DFT results

orthorhombic GaAl₃N₃P (space group Amm2, no. 38) by DFT (PBEsol) (remark: without LO-TO splitting) → highest-frequency Γ mode without LO–TO splitting 595 cm⁻¹
tetragonal HgBr (space group I4/mmm, no. 139) by r2SCAN+D3(BJ) (remark: without LO-TO splitting) → highest-frequency Γ mode without LO–TO splitting 210 cm⁻¹ [measured: highest zone-centre phonon 220 cm⁻¹ (Raman and infrared spectroscopy)]